First-principles data

With DFT-PBEsol, we obtain for LuScTa$_2$O$_8$ (space group C2, no. 5) a hole effective mass m$_h$* harmonically averaged over directions of 2.081 m_0, a Hill-averaged shear modulus G$_H$ of 72.39 GPa, an E$_{VRH}$ of 190.6 GPa, a Hill-averaged Poisson ratio of 0.317 and a polycrystalline longitudinal sound velocity of 5.567 km/s.

Calculations on Cd$_3$Se$_2$S (space group Cmc2$_1$, no. 36) with PET-OMat-S+D3(BJ) (machine-learned potential) yield a lattice thermal conductivity at 300 K, averaged over x, y and z of 5.188 W/mK and a κ$_l$,avg (300 K, no isotope scattering) of 5.321 W/mK.

With PET-OMAD-S+D3(BJ) (machine-learned potential), we obtain for S (space group C222$_1$, no. 20) (under biaxial strain of +1.5% in the (001) plane, other dimensions fixed) a strain energy of 1.216 meV/atom and an average of the two in-plane principal stresses (tension taken as positive) of 0.573 GPa.

Calculations on Ba$_3$CaSn$_2$Bi$_2$ (space group Fmmm, no. 69) with PET-OMat-S (machine-learned potential) yield a bulk modulus of 28 GPa.

Calculations on Ga$_8$AsN$_7$ (space group P3m1, no. 156) with DFT-PBEsol yield a highest zone-center phonon frequency of the computed cell of 631.6 cm-1 and a mixing energy relative to GaN and GaAs in the P63mc structure of 157.8 meV/atom.

With SCAN, we obtain for AlB2-type HfB$_2$ (space group P6/mmm, no. 191) a V/N of 9.7 Å³/atom. In experiments on HfB2 (P6/mmm), the volume is 9.90 Å³/atom (diffraction).

With HSE12s+SOC, we obtain for LaNi$_4$Ga (space group Cmmm, no. 65) an electronic DOS in a window of about ±0.2 eV centered on the Fermi energy of 0.262 states/eV per atom.

With PET-OMat-S (machine-learned potential), we obtain for BaLi$_3$ (space group Pmmm, no. 47) a V/N of 30.9 Å³/atom.

With vdW-DF3-opt1, we obtain for BeO (space group F-43m) (at 8 GPa) a calculated electronic band gap of 6.99 eV. Experiment gives BeO (P63mc) at ambient pressure a band gap of 10.4 eV.

Calculations on Ca$_3$AlN (space group Pm$\bar{3}$m, no. 221) (lattice parameters set to Ca$_3$GaN values) with DFT (LDA) yield a lowest zone-center optical phonon frequency (negative if imaginary) of 150.4 cm-1.

Calculations on Mg2LaZn4 (space group I4/mmm) with r2SCAN+rVV10+SOC yield a formation enthalpy of -0.24 eV per atom.

With MS-B86bl, we obtain for Ba2CoGa (space group R3m) (+1% uniaxial strain along [11-20]) a V/N of 36.1 Å³/atom.